Calculated properties

Formula & Space group & Method & Result & measured \\
\hline
α-BP$_{3}$N$_{6}$ & - & r2SCAN & electron m* (∥ b) 1.6 mₑ; electron effective mass m* along a direction tilted 4° from the reciprocal axis a* 3.3 mₑ; effective mass m$_{n}$* for electrons 4° away from the c axis 8.9 mₑ & - \\
Cs$_{2}$NiPd$_{3}$F$_{12}$ & C2/m, no. 12 & r2SCAN+U & electron effective mass along a direction 4° from [100] 4.4 mₑ; conduction-band effective mass at 4° from the normal to the (001) plane 19 mₑ; electron m* (∥ b) 47 mₑ & - \\
CeY$_{2}$UO$_{8}$ & Pmmm, no. 47 & r2SCAN & electron mass parallel to the a-axis 1.3 mₑ; electron m* (∥ b) 24 mₑ & - \\
Ba2CuMoO6 & C2/m & r2SCAN & electron m* (∥ b) 5.1 mₑ & - \\
CH$_{7}$F$_{5}$N$_{6}$O$_{2}$S & P$\bar{1}$, no. 2 & r2SCAN+rVV10 & electron mass 16° off the [1$\bar{1}$1] direction 12 mₑ; electron mass 13° off the [1$\bar{1}$$\bar{1}$] direction 13 mₑ; electron mass 20° off the [111] direction 17 mₑ & - \\
LaGaI$_{4}$ & C2/m, no. 12 & r2SCAN+rVV10 & electron m* (∥ b) 0.77 mₑ; conduction-band effective mass at 29° from the normal to the (001) plane 3.7 mₑ & - \\
CsK$_{3}$Bi$_{2}$O$_{5}$ & Cm, no. 8 & r2SCAN & electron mass 15° off the [101] direction 1.0 mₑ; electron mass 5° off the [10$\bar{1}$] direction 1.4 mₑ; electron m* (∥ b) 2.3 mₑ & - \\
Ba$_{2}$BiAt & R$\bar{3}$m, no. 166 & r2SCAN+rVV10 & m$_{n}$* parallel to the (001) plane 0.40 mₑ; electron effective mass along [001] 0.39 mₑ & - \\
InSe (indium(II) selenide) & C2/m, no. 12 & r2SCAN+rVV10 & electron effective mass m* along a direction tilted 3° from the reciprocal axis a* 0.16 mₑ; electron m* (∥ b) 0.21 mₑ; effective mass m$_{n}$* for electrons 3° away from the c axis 0.68 mₑ & InSe (gamma polytype, rhombohedral, R3m): electron mass = 0.138 m_e (in the basal plane, cyclotron mass measurement) \\
YCuOTe & P4/nmm, no. 129 & r2SCAN & m$_{n}$* parallel to the (001) plane 1.4 mₑ; electron effective mass along [001] 0.79 mₑ & - \\
Ga2TeSeS & Cc & r2SCAN+rVV10 & conduction-band effective mass at 8° from the normal to the (001) plane 0.21 mₑ; electron m* (∥ b) 0.25 mₑ; electron effective mass along a direction 8° from [100] 0.33 mₑ & - \\
Zn(N$_{3}$)$_{2}$ (zinc diazide) & C2, no. 5 & r2SCAN & electron m* (∥ b) 0.86 mₑ; electron effective mass along [001] 1.5 mₑ; electron effective mass m* parallel to the reciprocal axis a* 16 mₑ & - \\
Gd4Po3S4 & C2/m & r2SCAN+rVV10 & conduction-band effective mass along the [10$\bar{1}$] axis 0.11 mₑ; electron m* (∥ b) 3.2 mₑ; conduction-band effective mass along the [101] axis 8.1 mₑ & - \\
BaSr$_{2}$Np$_{3}$N$_{8}$ & R3m, no. 160 & r2SCAN & m$_{n}$* parallel to the (001) plane 3.2 mₑ; electron effective mass along [001] 34 mₑ & - \\
KBiMgS$_{3}$ & P2$_{1}$/m, no. 11 & r2SCAN+rVV10 & electron m* (∥ b) 0.29 mₑ; electron mass 4° off the [101] direction 1.2 mₑ; electron mass 2° off the [10$\bar{1}$] direction 14 mₑ & - \\
Cs$_{2}$N$_{2}$S & C2/c, no. 15 & r2SCAN+rVV10 & electron m* (∥ b) 1.2 mₑ; electron mass 8° off the [101] direction 1.3 mₑ; electron mass 8° off the [10$\bar{1}$] direction 2.1 mₑ & - \\
InVTe$_{3}$ & P2$_{1}$/m, no. 11 & r2SCAN+rVV10 & electron effective mass along a direction 15° from [100] 0.21 mₑ; electron m* (∥ b) 0.40 mₑ; conduction-band effective mass at 15° from the normal to the (001) plane 0.56 mₑ & - \\
KCdCl$_{3}$ (potassium trichlorocadmate) & Pnma, no. 62 & r2SCAN+rVV10 & electron m* (∥ b) 0.38 mₑ; electron effective mass along [001] 0.48 mₑ; electron mass parallel to the a-axis 0.49 mₑ & - \\
N (elemental nitrogen) & P4$_{2}$/mnm, no. 136 & r2SCAN+rVV10 & m$_{n}$* parallel to the (001) plane 1.1 mₑ; electron effective mass along [001] 2.5 mₑ & - \\
Y$_{3}$O$_{4}$Cl & Cmcm, no. 63 & r2SCAN & electron mass parallel to the a-axis 0.42 mₑ; electron effective mass along [001] 0.57 mₑ; electron m* (∥ b) 0.75 mₑ & - \\
olivine-type magnesium thioaluminate & - & r2SCAN & electron effective mass along [001] 0.47 mₑ; electron mass parallel to the a-axis 0.58 mₑ; electron m* (∥ b) 2.1 mₑ & - \\
Ba$_{3}$Ni$_{6}$V$_{2}$O$_{8}$(AsO$_{4}$)$_{4}$ & P1, no. 1 & r2SCAN+U & electron mass parallel to the a-axis 23 mₑ & - \\
Mn$_{3}$VCl$_{8}$ & R$\bar{3}$m, no. 166 & r2SCAN+U+rVV10 & m$_{n}$* parallel to the (001) plane 2.2 mₑ & - \\
Na$_{4}$Ru(NO$_{2}$)$_{6}$·H$_{2}$O & C2/c, no. 15 & r2SCAN & conduction-band effective mass at 19° from the normal to the (001) plane 3.0 mₑ; electron m* (∥ b) 5.2 mₑ; electron effective mass along a direction 19° from [100] 6.8 mₑ & - \\